Simulation summary

DFT (PBEsol) run on Sn2Si6C7Ge (space group P3m1, trigonal), -2% biaxial strain in the (0001) plane finished: cell volume per atom = 13.0 Å3/atom
DFT (PBE) run on NaNCO (space group R3m), +2.4% uniaxial strain along [0001], other dimensions held finished: minimum optical phonon frequency ω_min at the Γ point (imaginary modes negative) = 103.0 cm-1, average ε∞ = 2.122, mean long-wavelength refractive index = 1.457, birefringence Δn (ne − no) = 0.251 [measured: unstrained NaNCO (R3m): refractive index = 1.39 (powder, at 589 nm, in the basal plane, grain immersion)]
DFT-LDA run on MgCuO2 (space group P-6m2, hexagonal), +2% biaxial strain in the (0001) plane (remark: doubtful) finished: strain energy = 6.175 meV/atom
DFT (PBEsol) run on Hf3Ti2Si3 (space group P6_3/mcm, hexagonal) finished: D(E) averaged from about 0.4 eV below to about 0.4 eV above EF = 0.543 states/eV per atom